SevenNet-l3i5 (machine-learned potential) predicts that the hafnium molybdenum carbide HfMo₂C₃ (P3̄m1) has a mean atomic volume of 11.1 Å3/atom.
DFT (PBEsol) predicts that 1T-PdTe₂ (uniaxial [0001] strain of -0.75%) has a minimum optical phonon frequency ω_min at the Γ point (imaginary modes negative) of 80.59 cm^-1.
SCAN predicts that ringwoodite (Mg₂SiO₄) has a mean atomic volume of 9.3 Å3/atom. In experiments on it, the volume is 9.36 Å³/atom (diffraction).
rev-vdW-DF2 gives Sc₄AgAl₃ intermetallic (Pmmm) a calculated energy gap of 0.00 eV.